In the lab, MgAu (Pm-3m) at ambient pressure shows a volume of 17.31 Å³/atom (diffraction). PET-MAD-S 1.6 (machine-learned potential) gives B2 MgAu [Pm-3m] (at p = 5 GPa) a volume per atom of 16.6 Å3/atom.

MACE-MPA-0 (machine-learned potential) gives Cu2MnSnTe4 [I-42m] a volume per atom of 30.1 Å3/atom.